First-principles data

[PBEsol] ZnCaSrN2 (space group Cmcm): mean atomic volume = 17 Å^3/atom
[PBEsol] ilmenite-type LiNbO3 (space group R-3): mean atomic volume = 11 Å^3/atom; vs lab value: volume 11.26 Å³/atom (diffraction)
[PBEsol] Rb3CsH4 (space group Pm-3m): E_f = -0.2 eV atom⁻¹
[r²SCAN] AlB2-type TiB2, under uniaxial strain of -2.4% in the [1-100] direction (remark: without LO-TO splitting): maximum zone-center phonon frequency (no LO-TO splitting) = 965 cm-1